Computed values

When a substitutional S impurity at the Te site (site 2 of 4) in Pb5SnTe6 [#10] (1 of 12 replaced) is calculated with HSE06 (remark: doubtful: the cells may differ in a second way, such as a distortion that only some of them made, so their differences needn't come from the stated change), the calculated largest energy gap near the Fermi level is 0.939 eV and the calculated E_gap (HOMO-LUMO) is 0.939 eV.

When CsK2Au3Sb2 [R-3m] is calculated with r2SCAN, the calculated largest energy gap near the Fermi level is 1.220 eV and the calculated E_gap (HOMO-LUMO) is 1.220 eV.

When Hg2ZnSe3 [P3m1] is calculated with HSE06, the calculated largest energy gap near the Fermi level is 0.363 eV and the calculated E_gap (HOMO-LUMO) is 0.363 eV.

When the neutral Ba self-interstitial in BaOsTeO6 [#149] (calculated in a cell of 27 atoms) is calculated with HSE06 (remark: doubtful), the calculated largest energy gap near the Fermi level is 0.687 eV.

We ran r2SCAN on a substitutional Sb impurity at the Si site in orthorhombic barium orthosilicate (1 of 4 replaced) and found that its calculated largest energy gap near the Fermi level is 1.825 eV and its calculated E_gap (HOMO-LUMO) is 1.063 eV.

When YCd2SbO6 [#146] is calculated with DD-r2SCANH, the calculated largest energy gap near the Fermi level is 4.520 eV and the calculated E_gap (HOMO-LUMO) is 4.520 eV.

When tin sesquiselenide [#9] is calculated with HSE06, the calculated largest energy gap near the Fermi level is 1.355 eV and the calculated E_gap (HOMO-LUMO) is 1.355 eV.

When a substitutional In impurity at the Ga site (site 3 of 4) in ordered GaP0.125As0.875 [#3] (1 of 16 replaced) is calculated with HISS, the calculated largest energy gap near the Fermi level is 1.795 eV and the calculated E_gap (HOMO-LUMO) is 1.795 eV.

When a neutral Au vacancy in Cs3KAu2P2 [Pm] (32-atom cell) is calculated with DSH (remark: doubtful), the calculated largest energy gap near the Fermi level is 0.915 eV and the calculated E_gap (HOMO-LUMO) is 0.915 eV.

When Pb4Sn3S7 [Cm] is calculated with ωB97X (remark: doubtful), the calculated largest energy gap near the Fermi level is 3.934 eV and the calculated E_gap (HOMO-LUMO) is 3.934 eV.

When a substitutional Pd impurity at the Ag site in chalcopyrite silver aluminum selenide (1 of 10 replaced) is calculated with r2SCAN, the calculated largest energy gap near the Fermi level is 0.718 eV and the calculated E_gap (HOMO-LUMO) is 0.718 eV. Measurements on undoped AgAlSe2 (chalcopyrite, I-42d) find a band gap of 2.55 eV.

We ran r2SCAN+rVV10 on a substitutional Cr impurity at the vanadium site in CaV2O5 [#59] (1 of 8 replaced) (remark: not the ground state) and found that its calculated largest energy gap near the Fermi level is 0.527 eV and its calculated E_gap (HOMO-LUMO) is 0.240 eV.

We ran DD-PBE0 on a neutral vacancy on the Cu sublattice in Cu2TeBr6 [#148] (calculated in a cell of 36 atoms) and found that its calculated largest energy gap near the Fermi level is 1.767 eV, its net spin magnetisation per cell is 1 μ_B and its highest spin moment of any atom is 0.307 μ_B.

When N substituting for O in K2H2MnOF5 [P21/m] (1 in 4) is calculated with HSE06 (remark: not the ground state), the calculated largest energy gap near the Fermi level is 2.611 eV, the calculated E_gap (HOMO-LUMO) is 2.611 eV, the net spin magnetisation per cell is 17 μ_B and the highest spin moment of any atom is 3.470 μ_B.

When PbCd3Se3Te [#25] is calculated with HSE06, the calculated largest energy gap near the Fermi level is 1.994 eV and the calculated E_gap (HOMO-LUMO) is 1.994 eV.

We ran HSE06 on neutral Sb on the As site (site 4 of 5) in Al8PAs5Sb2 [#6] (calculated in a cell of 48 atoms) and found that its calculated largest energy gap near the Fermi level is 1.429 eV and its calculated E_gap (HOMO-LUMO) is 1.429 eV.

When ScBi3S6 [#11] is calculated with HISS, the calculated largest energy gap near the Fermi level is 1.831 eV and the calculated E_gap (HOMO-LUMO) is 1.831 eV.

When a substitutional Cs impurity at the Ba site in Ba3Cr2S6 [#167] (1 of 12 replaced) is calculated with r2SCAN+rVV10 (remark: not the ground state), the calculated largest energy gap near the Fermi level is 1.065 eV and the calculated E_gap (HOMO-LUMO) is 0.023 eV.

We ran LDA on ZnGePAs [#24] and found that its calculated largest energy gap near the Fermi level is 0.652 eV and its calculated E_gap (HOMO-LUMO) is 0.652 eV.

When a substitutional Ni impurity at the Sn site in pyrite-type tin dioxide [#205] (1 of 16 replaced) is calculated with DD-RSH-CAM, the calculated largest energy gap near the Fermi level is 3.887 eV and the calculated E_gap (HOMO-LUMO) is 3.887 eV. In experiments on undoped SnO2 (rutile, P42/mnm), the band gap is 3.7 eV (0 K).

When Ca substituting for La in LaZnSbS [R-3m] (1 in 8) is calculated with HSE06, the calculated largest energy gap near the Fermi level is 0.277 eV and the calculated E_gap (HOMO-LUMO) is 0.000 eV.

We ran HSE06 on yttrium oxytelluride [#139] and found that its calculated largest energy gap near the Fermi level is 1.654 eV and its calculated E_gap (HOMO-LUMO) is 1.654 eV.

When a neutral vacancy on the Ag sublattice (site 2 of 2) in LiAg2BiCl6 [#146] (calculated in a cell of 30 atoms) is calculated with rVV10 (remark: doubtful: the moment doesn't fit the electron count, so bands are partly filled on this k-mesh), the calculated largest energy gap near the Fermi level is 2.723 eV and the calculated E_gap (HOMO-LUMO) is 0.000 eV.

When Au substituting for Hg in HgO [C2/c] (1 in 18) is calculated with HSE06+D3(BJ), the calculated largest energy gap near the Fermi level is 1.861 eV and the calculated E_gap (HOMO-LUMO) is 0.000 eV. In experiments on undoped HgO (montroydite, Pnma), the band gap is 1.9 eV.

We ran AM05 on As substituting for Se in Be4SeTe3 [P-4m2] (1 in 8) and found that its calculated largest energy gap near the Fermi level is 1.830 eV and its calculated E_gap (HOMO-LUMO) is 0.000 eV.

We ran HSE06 on a substitutional Pb impurity at the Sr site in SrPdF4 [#140] (1 of 4 replaced) (remark: doubtful) and found that its calculated largest energy gap near the Fermi level is 3.635 eV.

When the neutral F self-interstitial in KH3Cu2P2O8F2 [#12] (calculated in a cell of 36 atoms) is calculated with HSE06 (remark: doubtful), the calculated largest energy gap near the Fermi level is 1.903 eV.

We ran M06 on MgYGaS4 [#74] and found that its calculated largest energy gap near the Fermi level is 2.199 eV and its calculated E_gap (HOMO-LUMO) is 2.199 eV.

When Ga4Al2As3Sb3 [#156] is calculated with HSE12s, the calculated largest energy gap near the Fermi level is 0.388 eV and the calculated E_gap (HOMO-LUMO) is 0.388 eV.

When a neutral vacancy on the S sublattice (site 2 of 4) in Cu4MnSi2S7 [#1] (calculated in a cell of 28 atoms) is calculated with WC, the calculated largest energy gap near the Fermi level is 0.708 eV and the calculated E_gap (HOMO-LUMO) is 0.708 eV.

When a substitutional B impurity at the Zn site in Sr3ZnPtO6 [#167] (1 of 4 replaced) is calculated with HSE06, the calculated largest energy gap near the Fermi level is 2.309 eV, the calculated E_gap (HOMO-LUMO) is 0.200 eV, the net spin magnetisation per cell is 1 μ_B and the highest spin moment of any atom is 0.277 μ_B.

When Bi substituting for Ge in alpha-PbO2-type GeO2 [Pbcn] (1 in 8) is calculated with PBEsol+U, the calculated largest energy gap near the Fermi level is 1.028 eV and the calculated E_gap (HOMO-LUMO) is 0.000 eV. In experiments on undoped GeO2 (rutile, P42/mnm), the band gap is 4.68 eV (10 K, optical absorption).